Calculated properties

r2SCAN gives Li5Co3O8 [No. 166] (remark: the magnetic order is undecided) a total magnetic moment per atom of 0.1 Bohr magnetons per atom. r2SCAN gives BaPdH3 [No. 194] a total magnetic moment per atom of 0.0 Bohr magnetons per atom. r2SCAN predicts that USbP [P4/nmm] has an average volume per atom of 24 A^3/atom. r2SCAN gives L21 Fe2NbGa (NSP calculation) a D_calc of 9.01 g/cm³ and a cohesive energy of the solid of 4.75 eV atom⁻¹. HSE06 predicts that enargite (Cu3AsS4) has a calculated smallest direct band-gap energy Eg,dir of 0.94 eV. As measured, it has a smallest direct gap of 1.44 eV (optical and photocurrent spectra). r2SCAN+U gives FeUO4 [I41/amd] a bulk modulus B of 196 GPa. r2SCAN gives CaRu3Si2 [No. 191] a calculated band gap of 0.0 eV. PBEsol predicts that AuInTeSe [No. 55] has an average volume per atom of 28 A^3/atom. r2SCAN predicts that MnFe2Al5 [No. 139] (remark: the magnetic order is undecided) has a largest local moment of 2.77 μB, a saturation magnetic polarisation Js of 0.76 T, an absolute spin polarisation at the Fermi level of 57 % and an E(lowest non-FM order) − E(FM) of 1 meV per magnetic atom. r2SCAN predicts that K2MgH4 [No. 139] has a reaction energy for H2 evolution of 1.23 eV per molecule and a first-step weight loss due to H2 release of 3.78 %. r2SCAN+U gives NaLi3Cr3F12 [No. 48] a D_calc of 3.41 g/cm³ and a decomposition energy ΔEd (compound minus competing phases) of 56 meV/atom. PBE predicts that NdOs2Si2 [I4/mmm] (remark: 4f moments left out) has a total magnetic moment per atom of 0.0 Bohr magnetons per atom. r2SCAN predicts that KCaZr2F11 [No. 2] has a calculated smallest direct band-gap energy Eg,dir of 7.13 eV. r2SCAN predicts that BaCmF6 [No. 5] has a formation energy of -3.8 eV atom⁻¹. r2SCAN+rVV10 gives Sr4SiI4 [No. 12] a D_calc of 4.07 g/cm³, a decomposition energy ΔEd (compound minus competing phases) of -19 meV/atom and a cohesive energy of the solid of 3.56 eV atom⁻¹. HSE06 predicts that Li2ZrCl6 [R-3] has a calculated smallest direct band-gap energy Eg,dir of 4.93 eV.